Calculated properties

* NbTaY2O8 (P1): DFT (PBE) average nearest-neighbor distance around Ta (CN = 7) 2.080 Å
* β-GaS (P63/mmc), sheet, 1 layer: HSE06@PBE computed band gap 3.32 eV; vs lab value: GaS (hexagonal layered, P63/mmc): optical gap = 3.02 eV (few layers, film, 2 layers, UV-visible absorption spectroscopy)
* MoNbS3Se (P3m1), Cl replacing Se, 1 in 4: GFN1-xTB (tight binding) (remark: doubtful: it relaxed to a cell whose proportions differ from the given one's by over 8%) density of states within about 0.4 eV of the Fermi energy 0.419 states/eV per atom
* SnGeS4 (P2/m), 2D form, 1 layer: r2SCAN+D3(BJ) (remark: doubtful: it includes the strain energy of another functional's geometry) heat of formation -0.40 eV atom⁻¹